First-principles data

ordered Mo0.25W0.75S2 (space group Imm2); rev-vdW-DF2; cell volume per atom 17.9 A^3/atom
CuLaOS (space group P4/nmm); DFT (r2SCAN); cell volume per atom 16.9 A^3/atom [experiment: volume = 17.00 Å³/atom (diffraction)]